DFT results

Q: What does r²SCAN give for tetragonal Cr5Si3?
A: The volume is 12.2 Å³ per atom.
Experimentally, it has a volume of 12.18 Å³/atom (diffraction).

Q: What does r²SCAN give for ilmenite BiNaO3 in R-3, #148?
A: The volume is 14.3 Å³ per atom.
As measured, BiNaO3 (R-3) has a volume of 14.30 Å³/atom (diffraction).

Task: estimate the r²SCAN result for Sc4GeS3 in I4/mmm, #139.
Answer: volume 18.5 Å³ per atom

Task: estimate the r²SCAN result for Ru2ThSi2 in I4/mmm, #139.
Answer: volume 17.3 Å³ per atom

Task: estimate the r²SCAN result for AuSi15B8P8 in C2, #5.
Answer: volume 15.4 Å³ per atom

Task: estimate the r²SCAN result for scheelite-type BiAsO4.
Answer: volume 12.7 Å³ per atom
In the lab, it shows a volume of 12.58 Å³/atom (diffraction).

Task: estimate the r2SCAN+D4 result for TaHfSe in P4/nmm, #129.
Answer: volume 20.2 Å³ per atom

Q: What does r²SCAN give for Zr2N2S in P63/mmc, #194?
A: The volume is 14.6 Å³ per atom.
In the lab, Zr2N2S (P63/mmc) shows a volume of 14.47 Å³/atom (diffraction).

Q: What does rev-vdW-DF2 give for Ga7AsSe20 in Cm, #8?
A: The volume is 25.3 Å³ per atom.

Q: What does r2SCAN+rVV10 give for C6H4N2S4 in P21/c, #14?
A: The volume is 13.4 Å³ per atom.
Measurements on it find a volume of 14.06 Å³/atom (291 K, diffraction).

Task: estimate the HSE06 result for SrBaSiS4 in P21/m, #11.
Answer: volume 26.1 Å³ per atom

Task: estimate the r²SCAN result for wurtzite ZnTe in P63mc, #186.
Answer: volume 28.6 Å³ per atom
Experiment gives ZnTe (P63mc) a volume of 27.59 Å³/atom (diffraction).

Task: estimate the r2SCAN+rVV10 result for MgAl2S4 in Pnma.
Answer: volume 19.0 Å³ per atom
Measurements on it find a volume of 19.10 Å³/atom (diffraction).

Q: What does r²SCAN give for CaFe2O4-type Ho2BaO4?
A: The volume is 15.3 Å³ per atom.

Q: What does r²SCAN give for BeKAsO4 in I-4, #82?
A: The volume is 13.9 Å³ per atom.

Task: estimate the r²SCAN result for Ti2Zr2N3 in C2/m, #12.
Answer: volume 12.3 Å³ per atom

Task: estimate the r2SCAN+rVV10 result for Se2O5 in P21/c, #14.
Answer: volume 15.2 Å³ per atom
Measurements on it find a volume of 15.85 Å³/atom (diffraction).

Task: estimate the r²SCAN result for NiCoSi2 in P21/m, #11.
Answer: volume 11.7 Å³ per atom

Q: What does r²SCAN give for Cr2P5O16 in P2/c, #13?
A: The volume is 13.4 Å³ per atom.

Task: estimate the r²SCAN result for Al5Ni in I4/mcm, #140.
Answer: volume 15.5 Å³ per atom

Q: What does r2SCAN+U give for BiZn2FeTi2P6O24 in R3, #146?
A: The volume is 12.3 Å³ per atom.

Task: estimate the optB86b-vdW result for Ba2PdAl in R3m.
Answer: volume 37.2 Å³ per atom

Q: What does r2SCAN0 give for Sr24Hf5SbO36 in P-3?
A: The volume is 15.5 Å³ per atom.

Q: What does r²SCAN give for SnHfO4 in Cmmm, #65?
A: The volume is 12.3 Å³ per atom.